Computed values

[r2SCAN+rVV10] KPt₆TlB₂ [#191], (112̄1)-oriented surface: work function = 3.8 eV
[r²SCAN] CuInSiS₄ [#82]: incompressibility = 47 GPa
[derived from HSE06, and from the study of self-trapping (r2SCAN, with the carrier's self-interaction removed), with any spin-orbit correction] ZrSnO4 [P2/c]: theoretical energy gap, corrected for any spin-orbit coupling, minus the depth of the self-trapped electron state below the CBM = 3.84 eV
[r²SCAN] ZrZn₃ [#194]: mean surface energy of the equilibrium morphology = 1.462 J m⁻², percentage area of the main crystallographic form in the equilibrium habit = 45 %, flatness of the crystal's equilibrium form = 1, elongation of the equilibrium crystal habit = 1.19, Wulff shape sphericity Ψ = 0.94, nanoparticle formation energy (size 5 nm) = -0.136 eV/atom
[r²SCAN] Mn₂₄Ni₅ [#5]: cell volume per atom = 13 Å^3/atom
[HSEsol] Mg3CdTe4 [P-43m]: theoretical direct band gap = 2.69 eV, theoretical E_g (with SOC) = 2.40 eV, D_calc = 4.34 g/cm³, energy relative to the most stable decomposition products = 2 meV atom⁻¹ [observed: Mg3CdTe4 (alloy, F-43m): band gap = 2.8 eV (film)]
[r²SCAN] Hf₄BN₂ [#166], (101̄7)-oriented surface: work function = 4.0 eV
[r2SCAN+rVV10] Mg4NiRh [P6222], (10-15) surface, no spin: γ_surf = 1.4 J m⁻²
[the study of doping limits (r2SCAN+rVV10, against HSE06's band edges)] MgHg₄Te₅ [#119]: depth of the n-type pinning level below the bottom of the conduction band = -0.42 eV, p-type dopability limit above the valence band edge = -0.12 eV
[r2SCAN+rVV10] ScInTe₃ [#12]: modulus of rigidity (G) = 17 GPa, modulus of elasticity = 46 GPa
[r²SCAN] W2FeB2 [Immm]: D_calc = 14.30 g/cm³, energy relative to the most stable decomposition products = 16 meV atom⁻¹, atomization energy per atom = 6.96 eV/atom, total DOS at the Fermi energy = 0.41 per eV per atom
[r2SCAN+rVV10] ramsdellite TiO₂, (101)-oriented surface: γ_surf = 0.8 J m⁻² [observed: TiO2 (rutile, P42/mnm): mean surface energy = 2.2 J/m² (anhydrous surface)]
[HSE06] BiMgO3 [P21/c]: theoretical direct band gap = 2.75 eV, theoretical E_g (with SOC) = 2.19 eV
[r²SCAN] wolframite-type ScTaO₄ [#13], V_{Sc}×: total magnetic moment change ΔM upon vacancy formation = 1 μ_B
[r²SCAN] scheelite-type TbVO₄ (remark: 4f moments left out): net magnetic moment μ = 0.0 Bohr magnetons per atom
[r²SCAN] Ru₃Ir₇ [#12]: modulus of rigidity (G) = 247 GPa, modulus of elasticity = 606 GPa
[r2SCAN+U] LuVO₃ [#62], (121)-oriented surface (remark: with the H2O split): adsorption energy for H₂O bound to a cationic metal or metalloid centre = -1.57 eV, adsorption energy difference (CO minus H₂O) at a metal or metalloid cation site = 0.70 eV
[r²SCAN] MgTe [#225], (311)-oriented surface (remark: perhaps lowered by a distortion): γ_surf = 0.4 J m⁻²
[r2SCAN+U] HfW₄O₁₂ [#139]: cell volume per atom = 13 Å^3/atom
[r²SCAN] KYP2O7 [P21/m]: ion-clamped dielectric constant (r²SCAN) = 2.47
[BEEF-vdW, on RPBE's structures] DyCuIn [#189], (112̄1)-oriented surface: OH adsorption energy (BEEF-vdW) = -2.09 eV, ΔE_ads of Cl* (DFT, BEEF-vdW) = -2.52 eV, BEEF-vdW adsorption energy difference E_ads(Cl) − E_ads(OH) = -0.42 eV
[r2SCAN+rVV10] Zn3BeS4 [P-43m]: cell volume per atom = 18 Å^3/atom
[r²SCAN] Au₉Sn [#12]: D_calc = 17.36 g/cm³, energy relative to the most stable decomposition products = 32 meV atom⁻¹, atomization energy per atom = 3.40 eV/atom, total DOS at the Fermi energy = 0.29 per eV per atom
[r²SCAN] Hg₁₂Cd₁₁TiO₂₄ [#12]: modulus of rigidity (G) = 14 GPa, modulus of elasticity = 39 GPa